First-principles data

r²SCAN-L predicts that TaMo3S8 (space group Imm2) has a density of states within about 0.4 eV of the Fermi energy of 0.268 states/eV per atom.
r2SCAN gives CaLaTe4Y2 (space group Cmmm, orthorhombic) an average volume per atom of 31 Å^3/atom.
MACE-MPA-0 (machine-learned potential) predicts that Hf2FeCu (space group P4/mmm) has a bulk modulus of 119 GPa.
HSE06 predicts that LuYAsSb (space group R3m) has a stiffness matrix element C33 of 123.5 GPa, a stiffness matrix element C44 of 62.45 GPa, a Poisson's ratio (Voigt–Reuss–Hill average) of 0.227, a speed of sound (longitudinal, polycrystalline) of 4.345 km s⁻¹, a transverse acoustic velocity vT in polycrystalline form of 2.584 km s⁻¹ and a θD^el of 286.4 K.
PBEsol gives F8GdLi2Yb (space group I-4, tetragonal) an average volume per atom of 12 Å^3/atom.
PBEsol predicts that AgAuS4 (space group P2/c, monoclinic) (biaxially strained by +1% in the (001) plane) has a strain energy of 0.858 meV/atom and a mean in-plane stress σ∥ (positive = tensile) of 0.761 GPa.
rev-vdW-DF2 predicts that NbS5Te3W3 (space group P3m1, trigonal) has an average volume per atom of 21 Å^3/atom.
rVV10 gives C6Br4S4 (space group P21/c) an average volume per atom of 21 Å^3/atom.
r²SCAN+rVV10 gives Sn2CdO2I2 (space group C2/m) a mh* (harmonic average over directions) of 0.806 m_e, a Voigt–Reuss–Hill shear modulus of 15.00 GPa, an E_Hill of 38.04 GPa and a Poisson's ratio (Voigt–Reuss–Hill average) of 0.268.
Experiment gives ZnFe2O4 (Fd-3m) a shear modulus of 62.5 GPa (single crystal, Hill average of ultrasonic elastic constants of Watanabe et al.), a longitudinal speed of sound of 6.918 km/s (single crystal, Hill average of ultrasonic elastic constants of Watanabe et al.), a transverse speed of sound of 3.743 km/s (Hill average of ultrasonic elastic constants of Li et al.) and a Debye temperature of 565.6 K (from elastic constants, from ultrasonic elastic constants of Li et al.). SevenNet-l3i5 (machine-learned potential) predicts that zinc ferrite (space group Imma, orthorhombic) has a Voigt–Reuss–Hill shear modulus of 56.80 GPa, an E_Hill of 149.8 GPa, a Poisson's ratio (Voigt–Reuss–Hill average) of 0.319, a speed of sound (longitudinal, polycrystalline) of 6.449 km s⁻¹, a transverse acoustic velocity vT in polycrystalline form of 3.325 km s⁻¹ and a θD^el of 496.4 K.
HLE16 gives calcium orthovanadate (space group C2/m, monoclinic) (uniaxially strained by -0.75% along [010]) (remark: doubtful) a mh* (harmonic average over directions) of 3.339 m_e.
r²SCAN+rVV10 predicts that Co2MgRhSc4 (space group R-3m, rhombohedral) (lattice parameters set to Sc4RhCo2Zn values) has a density of states within about 0.2 eV of the Fermi energy of 0.359 states/eV per atom.
SevenNet-0 (machine-learned potential) gives Al5Ni4Ti (space group P4/mmm, tetragonal) a lowest zone-center optical phonon frequency (negative if imaginary) of 65.58 cm-1.
optPBE-vdW predicts that In4AlGa5As8Bi2 (space group C2) has an average volume per atom of 28 Å^3/atom.
HSE06+BSE predicts that H4Rb2Zn (space group I4/mmm, tetragonal) has a n at 589 nm including e–h interaction of 2.412.
r2SCAN gives Ge4SSnTe4 (space group R-3m, rhombohedral) a density ρ of 6.053 g/cm³, a mean NN distance of 2.936 angstrom, a lattice parameter a of 4.196 angstrom, a c of 51.38 angstrom and an average nearest-neighbor distance at the 6-coordinate Ge site of 2.930 angstrom.
HSE06+D3(BJ) gives PtS2Se2W (space group Pm, monoclinic) a density of states within about 0.2 eV of the Fermi energy of 0.381 states/eV per atom.
In the lab, unstrained Ga2Se2Te (I41md) shows a volume of 28.26 Å³/atom (diffraction). MACE-MPA-0 (machine-learned potential) gives Ga2Se2Te (space group I41md) (+1.5% biaxial strain in the (001) plane) an average volume per atom of 31 Å^3/atom.
r2SCAN gives Cu2Ge4La3 (space group C2/m, monoclinic) an average volume per atom of 22 Å^3/atom.
MS-PBEl predicts that Hf3NbSe8 (space group P-6m2, hexagonal) (lattice parameters set to Mo3NbSe8 values) has a density of states within about 0.4 eV of the Fermi energy of 0.426 states/eV per atom.
r2SCAN predicts that antiperovskite AlCYb3 (space group Pm-3m, cubic) (lattice parameters set to Yb3InC values) (remark: 4f levels left out) has a calculated band gap of 0.0 eV.
PBEsol+DMFT gives Co2NiTi (space group I-4m2, tetragonal) a largest long-lived d-shell local moment in the paramagnetic state of 0.666 μB, a largest unscreened (instantaneous) d-shell local moment of 1.620 μB and a mass enhancement factor of 1.933.
PBEsol predicts that HfSnO4 (space group Cmmm) has a calculated band gap of 2.3 eV.
r²SCAN-L gives CuNi2 (space group P-3m1, trigonal) (biaxially strained by +1.5% in the (0001) plane) a net magnetization of 0.4 μB per atom.
r2SCAN gives Mn2FePd6 (space group Fmmm) (remark: not the ground state) a net magnetization of 1.5 μB per atom.
LDA gives RuCo3 (space group P-6m2) a net magnetization of 0.9 μB per atom.
PBEsol gives AlIn2PdRh2Zr3 (space group Amm2, orthorhombic) an average volume per atom of 18 Å^3/atom.
LDA gives NbO5Ta (space group Pm, monoclinic) (biaxially strained by +0.8% in the (001) plane) (remark: doubtful) a mh* (harmonic average over directions) of 2.069 m_e.
PBEsol gives KO2Ta (space group P63/mmc, hexagonal) a Voigt–Reuss–Hill shear modulus of 102.5 GPa, an E_Hill of 253.3 GPa, a stiffness matrix element C11 of 347.2 GPa, a stiffness matrix element C12 of 107.6 GPa and a stiffness matrix element C13 of 60.70 GPa.
LDA gives S8SnVW2 (space group Imm2, orthorhombic) a net magnetization of 0.1 μB per atom.
HSE06+D3(BJ) predicts that S2Se2Te2Zr3 (space group P1, triclinic) (P1 ordering, 60% unlike pairs) has a calculated band gap of 0.7 eV.
PET-OMAD-S (machine-learned potential) predicts that dinickel germanide (space group P63/mmc, hexagonal) (uniaxially strained by -0.8% along [11-20]) has a strain energy of 0.258 meV/atom and a uniaxial stress σ (positive in tension) of -0.905 GPa.